First-principles data

Calculations on orthorhombic BiInO3 (space group #62) (biaxial ε∥ = +3%, (001) plane) with DFT-r2SCAN yield a calculated electronic band gap of 2.7 eV. Calculations on cubic Cs2CdPbCl6 (space group #225) with DFT-HSE06 yield a calculated electronic band gap of 3.5 eV. Calculations on orthorhombic HfTiW2Mo2 (space group #44) (biaxial ε∥ = -2%, (001) plane) with TPSS yield a calculated electronic band gap of 0.0 eV. With PBE0@PBE, we obtain for tetragonal SnMgO2 (space group #99) (under 4 GPa) a calculated electronic band gap of 2.5 eV. Calculations on cubic Ag3Sb (space group #221) (under 10 GPa) with revTPSS yield a calculated electronic band gap of 0.0 eV. As measured, Ag3Sb (phase not stated) at ambient pressure has a band gap of 0 eV (metallic, no gap). Calculations on monoclinic ZrO2 ((001) in-plane biaxial strain of +3%, no out-of-plane cell relaxation) with DFT-PBE yield a calculated electronic band gap of 3.6 eV. Experiment gives unstrained ZrO2 (P21/c) a band gap of 5.5 eV. With DFT-HSE06, we obtain for cubic LiCdBi (space group #216) (in the LiMgBi lattice) a calculated electronic band gap of 0.0 eV. Calculations on orthorhombic TaVCN (space group #25) (under 4 GPa) with DFT-PBEsol yield a calculated electronic band gap of 0.0 eV.